Computed values

formula & space group & case & functional & computed Eg [eV] & experimental value \\
\hline
tetragonal BaO₃Ti & - & - & PBEsol+U & 2.0 & band gap = 3.3 eV (perovskite, approximate) \\
InLuNi₂Y & Amm2 & - & DFT (PBE) & 0.0 & - \\
WS2 & P63/mmc & sheet, 1 layer & DFT-LDA & 1.8 & WS2 (P63/mmc): band gap = 2.73 eV (monolayer, two-photon absorption) \\
Nb4S2Te5Se & - & sheet & WC & 0.0 & - \\
Mo₂S₃Se & P2₁/m & isolated sheet, 2 ML & optB88-vdW & 1.0 & Mo2S3Se (alloy, P63/mmc): optical gap = 1.79 eV (1 layer, photoluminescence) \\
S₈Sn₂TiZr & P2 & - & GLLB-SC & 0.9 & - \\
As₄Li₄NiPd & C2/m & (100) face, t_film = 6.3 Å & PW91 & 0.0 & - \\
O₄SiSn & P2₁/c & - & GW (G0W0 from PBEsol) & 4.1 & - \\